First-principles data

| crystal | space group | system | functional | result | observed |
|---|---|---|---|---|---|
| SrBi2O4 | - | sheet, -0.75% biaxial strain in its plane | HSE06@PBE | calculated smallest direct gap 4.255 eV | - |
| SnSi4C5 | P3m1, No. 156 | (0001) in-plane biaxial strain of +1.6%, no out-of-plane cell relaxation | GGA-PBEsol | lowest optical phonon at the zone centre (negative if imaginary) 102.6 cm⁻¹ | - |
| wurtzite CdS | P63mc | - | WC | calculated smallest direct gap 1.058 eV | band gap = 2.42 eV (wurtzite, at Γ) |
| Ga8P3As3Sb2 | Pm, No. 6 | sheared by +3.6% between the [001] and [010] axes | GFN1-xTB (tight binding) | energy relative to the unstrained cell 2.210 meV/atom; shear stress 0.801 GPa | - |
| KO4Cl | F-43m, No. 216 | at 1.5 GPa | GGA-PBE | volume 17.1 Å³ per atom | KO4Cl (F-43m) at ambient pressure: volume = 17.37 Å³/atom (diffraction) |
| bismuth titanium aluminum oxide (Bi2TiAlO6) | P4/mmm, No. 123 | - | GGA-PBEsol | density of states within about 0.2 eV of the Fermi level 0.313 states/eV per atom | - |
| Li2PdGa intermetallic | F-43m, No. 216 | - | SevenNet-l3i5 (machine-learned potential) | lowest optical phonon at the zone centre (negative if imaginary) 118.5 cm⁻¹ | - |
| Ag2CuAl intermetallic | P3m1, No. 156 | at 2.5 GPa | r²SCAN | volume 15.1 Å³ per atom | - |